Calculated properties

tetragonal BiOBr [P4/nmm]; HSE06@PBE; calculated bandgap: 3.04 eV; vs experiment: band gap = 2.83 eV (powder, diffuse reflectance)
GeC3(100) surface [Imm2, no. 44], 5.7 Å film; GGA-PBEsol; calculated bandgap: 0.00 eV
pyrite-type palladium diarsenide(001) surface, 8.9 Å film; GGA-PBE; calculated bandgap: 0.00 eV
CdHgBe2S4 [P3m1], (11-20) surface, 3.7 Å film; PBE0@PBE; calculated bandgap: 4.13 eV